Calculated properties

| formula | symmetry | method | volume [Å3/atom] | experiment |
|---|---|---|---|---|
| AlCo4Fe | C2/m, no. 12 | r2SCAN | 11 | - |
| Rb2Sn3O7 | Pnma | r2SCAN+rVV10 | 15 | - |
| N6Sr5Ti2 | P-1, no. 2 | HSE06 | 17 | - |
| Hf2Mn3Ta | P63/mmc, no. 194 | r2SCAN+rVV10 | 16 | - |
| Hf2Ni6Pt | C2/m, no. 12 | r2SCAN | 13 | - |
| Ga4Mg2Nd | Immm, no. 71 | r2SCAN | 21 | - |
| BMoNb | Cmcm, no. 63 | PBEsol | 13 | - |
| yavapaiite-type BaMoO8P2 | - | r2SCAN | 14 | volume = 14.06 Å³/atom (diffraction) |